Computed values

According to ΔSCF r2SCAN with transition dipole from the orbitals, the NV⁻ centre with a double Ge cap and back-site C in 3C-SiC strained by (−2, −2, −0.5)% has a radiative decay time of 42.8 ns.

At the DFT (r2SCAN) level, AlSi3C4 in P-43m shows a magnetic moment of 0.00 μB/atom.

According to PET-MAD corrected by r2SCAN, by classical dynamics, the potassium copper scandium telluride KCuSc₂Te₄ in P2/m (element: Cu, temperature: 600, vacancies: 0) has a log₁₀ D*_Cu (600 K, perfect crystal, MD with DFT-corrected potential, value or upper limit) of -5.34 cm²/s, a log σ_ion (or upper bound) for Cu in the ideal lattice from DFT-corrected MLIP MD at T = 600 K of -1.26 S/cm and an Ea for Cu diffusion (perfect lattice, DFT-corrected MLIP-MD) of 0.22 eV.

At the DFT (r2SCAN) level, Rb₃Cd₂Cl₂F₅ in I4/mmm shows a formation energy from the elements of -2.52 eV per atom.

At the band alignment in G0W0 (on r2SCAN's bands) level, the (102) surface of defect chalcopyrite ZnGa2Te4 in I-4 (against: TiO2) shows a G₀W₀ VBO for holes coming from rutile TiO₂ of -1.94 eV and a G₀W₀ limiting barrier height for carriers from rutile TiO₂ of -1.94 eV.

At the HSE06+D3 level, the zinc hafnium titanium nitride Zn₂HfTiN₄ in Pmn2₁ shows a volume per atom of 11.1 Å³/atom.

At the HSE (33% exact exchange) level, SnSe (dopant: Na, doping density: 10^20.03/cm³, growth: 700 °C at anion share 1) shows an acceptor level above the valence band maximum of 0.00300 eV.

At the a hybrid's calculation of manganese's light (HSE06 ΔSCF on r2SCAN+U's structure, scaled to measurement) level, wolframite InTaO4 in P2/c (ion: Mn4+, site: In) shows a ²E → ⁴A₂ transition energy of Mn⁴⁺ of 1.87 eV.

According to DFT (r2SCAN), ZnZrSb₂O₈ in P2 has a magnetic moment of 0.00 μB/atom.

According to DFT (PBE), the lithium beryllium silicide LiBeSi in P6₃/mmc has a formation energy from the elements of -0.02 eV per atom.

At the DFT (r2SCAN) level, V3GaN in Cmcm shows a formation energy from the elements of -0.77 eV per atom.

At the DFT (r2SCAN) level, Si: the Si(001) surface with 2 P and 2 H added, structure e972ed shows a relative energy (starting structure = 0) of 0.37 eV.

According to PBE, NbC on GaN with an interlayer of ten aluminum nitride planes followed by one gallium nitride plane (strain −0.7%, indium in plane no. 4 of the channel) (remark: planes in order from the GaN) has an areal carrier density of 15.7 10¹²/cm², a mean barrier height ⟨ΦB⟩ of 2.12 eV, a smallest out-of-plane buckling of a nitride atomic layer of 0.59 Å, a 2DEG depth of 8.06 Å and an energy difference between subbands of 1.05 eV.

According to r2SCAN+rVV10, the lanthanum chromium selenide LaCrSe₃ in Pnma has a theoretical band-gap energy of 0.35 eV.

According to DFT (r2SCAN), CaRh2P2 in I4/mmm has a ρ of 6.57 g/cc, an energy relative to competing phases of 33 meV/atom, a cohesive energy per atom of 5.01 eV per atom and a density of states at the Fermi level of 0.62 per eV per atom.

According to r2SCAN (Freysoldt), lone Sn in Y2O3 at Δμ(O) = −3 eV has a thermodynamic trap depth for the first electron of 1.04 eV, a correlation energy U of the defect center of -0.560 eV and a binding energy (BE) of 0.000 eV.